First-principles data

Hf$_3$B$_4$ (Immm, No. 71) by DFT (PBEsol) (remark: without LO-TO splitting) => maximum zone-center phonon frequency (no LO-TO splitting) 743 cm^-1
Ba$_2$Sr$_2$As$_2$O (I4/mmm, No. 139) by AK13 => conduction-band effective mass 0.40 m0
PrInSe$_2$ (Amm2, No. 38) by PET-OMat-S (machine-learned potential) => lowest ω$_{opt}$(Γ) (< 0 if imaginary) 23.15 cm^-1
orthorhombic silicon(IV) sulfide by rev-vdW-DF2 (remark: doubtful: it relaxed to a cell whose proportions differ from the given one's by over 8%) => lowest ω$_{opt}$(Γ) (< 0 if imaginary) 84.82 cm^-1
Cs2NaInCl6 (Fm-3m), lattice parameters set to Cs2AgInCl6 values by HSE06 hybrid DFT => calculated minimum vertical band gap 4.547 eV; vs experiment: unstrained Cs2NaInCl6 (Fm-3m): optical gap 4.9 eV (powder, UV-vis absorption)
reidite (ZrSiO4) (I41/a), +1.6% biaxial strain in the (001) plane by HSE06 hybrid DFT => calculated minimum vertical band gap 5.968 eV, strain energy per atom 7.713 meV per atom, mean in-plane stress σ$_∥$ (positive = tensile) 7.736 GPa
HfSnPtSe6 (R3), -1.2% biaxial strain in the (0001) plane by HSEsol => calculated VBM–CBM gap 1.4 eV
Pb$_8$SSe$_3$Te$_4$ (R$\bar{3}$m, No. 166) by PET-MAD-S 1.6 (machine-learned potential) => lowest ω$_{opt}$(Γ) (< 0 if imaginary) -31.78 cm^-1